DFT results

* Ti2AlAg intermetallic in P4/mmm: AM05 (remark: without LO-TO splitting) highest Γ-point phonon frequency 323 cm-1
* thallium cobalt chloride TlCoCl3 in P63/mmc: r2SCAN meta-GGA largest atomic spin magnetic moment 2.616 Bohr magnetons
* AsCu3 in Pm-3m, at 3 GPa: r2SCAN meta-GGA (remark: doubtful) ⟨v_F⟩ 9.591 10⁵ m/s
* ordered ZnSe0.75Te0.25 in R3m: BEEF-vdW calculated minimum vertical band gap 0.385 eV
* Ni6InSb in P-6m2: DFT (PBEsol) longitudinal wave speed c_L in a polycrystal 5.371 km s⁻¹, speed of sound (shear waves, polycrystal) 2.712 km s⁻¹, Debye temperature derived from elastic moduli 391.1 K
* barium calcium antimonide BaCa2Sb2 in P-3m1: PET-OMAD-S (machine-learned potential) C44 23.97 GPa, ν (Hill average) 0.274, longitudinal wave speed c_L in a polycrystal 3.613 km s⁻¹, speed of sound (shear waves, polycrystal) 2.018 km s⁻¹, Debye temperature derived from elastic moduli 199.7 K
* magnesium gold nitride Mg2AuN in R-3m: PET-OMat-S (machine-learned potential) Hill-averaged shear modulus G_H 37.91 GPa, Young's modulus E in the Hill approximation 98.50 GPa, C11 152.8 GPa, C12 38.91 GPa, C13 56.57 GPa, C33 126.3 GPa
* Cd2Mg2STe3 in P3m1: r2SCAN meta-GGA calculated minimum vertical band gap 1.649 eV
* Pt5Au intermetallic in P-62m: r2SCAN meta-GGA E_form 0.10 eV/atom
* D019 Fe3Ga in P63/mmc, -1.6% biaxial strain in the (10-10) plane: HSE06 hybrid DFT mean density of states in a window of roughly ±0.2 eV centred on E_F 0.382 states/eV per atom, spin polarization around the Fermi energy -32.08 %, largest atomic spin magnetic moment 3.080 Bohr magnetons [experiment: unstrained Fe3Ga (Fm-3m): ordered moment 1.5 μB (for Fe, 298 K, site A)]
* HgZn4SSe4 in R3m, -0.5% biaxial strain in the (10-10) plane: HSE06 hybrid DFT calculated energy band gap 1.20 eV
* Cu2Bi2O2SSe in P4mm, +2.4% uniaxial strain along [001], other dimensions held: r2SCAN+D3(BJ) calculated minimum vertical band gap 0.812 eV [experiment: unstrained BiCuOS0.5Se0.5 (alloy, P4/nmm): band gap 0.89 eV (infrared diffuse reflectance)]
* chromium iron cobalt germanide CrFeCoGe in F-43m: PET-OMat-S (machine-learned potential) B_0 141 GPa
* ordered Cd0.25Mg0.75O in P-4m2: HSEsol+SOC volume per atom 12.6 A^3/atom
* cadmium nickel oxide Cd5NiO6 in C2/m: PET-OMat-S (machine-learned potential) lowest q = 0 optical phonon frequency ν_opt (minus sign if imaginary) 82.37 cm-1
* strontium aluminum oxide SrAl2O4 in C2, -1.5% biaxial strain in the (010) plane: r2SCAN meta-GGA lowest q = 0 optical phonon frequency ν_opt (minus sign if imaginary) 64.70 cm-1, direction-averaged optical dielectric constant 2.766, n_avg (long-wavelength limit, mean over directions) 1.663 [experiment: unstrained SrAl2O4 (P21): refractive index 1.649 (at 589 nm, least principal value)]
* NiGe2 in Fm-3m: DFT (PBEsol) B_0 124 GPa
* Rb2KTeH in P4/mmm: r2SCAN+D3(BJ)-ATM (remark: without LO-TO splitting) highest Γ-point phonon frequency 722 cm-1
* ScMnPb in P63/mmc: HSE06 hybrid DFT (remark: doubtful) volume per atom 21.9 A^3/atom
* RbCdYBr5Cl in P1: HSE06+BSE lowest direct exciton binding energy 0.979 eV, lowest bright exciton energy 3.680 eV, index of refraction n at a wavelength of 589 nm accounting for electron-hole attraction 1.948
* calcium zinc oxide CaZn2O3 in Immm: HLE17 electron effective mass 0.35 m₀
* CdZr2Au3 intermetallic in P4/mmm: r2SCAN meta-GGA mean density of states in a window of roughly ±0.2 eV centred on E_F 0.706 states/eV per atom, unscreened plasma energy averaged over polarisation directions 5.610 eV, in-plane Drude plasma frequency 6.244 eV, ρ_0λ averaged over transport directions 9.855 10⁻¹⁶ Ω m², basal-plane resistivity scaling figure of merit (ρ_0λ) 7.663 10⁻¹⁶ Ω m², ρλ figure of merit for c-axis transport 23.02 10⁻¹⁶ Ω m²
* cesium cobalt phosphide CsCo2P2 in I4/mmm: HSE06 hybrid DFT E_form -0.35 eV/atom
* cesium potassium antimonide CsK2Sb in Fm-3m: r2SCAN meta-GGA lowest q = 0 optical phonon frequency ν_opt (minus sign if imaginary) 52.58 cm-1, lattice thermal conductivity (κ_xx + κ_yy + κ_zz)/3 at 300 K 0.466 W m⁻¹ K⁻¹, mean κ_lat of the monoisotopic crystal at T = 300 K 0.467 W m⁻¹ K⁻¹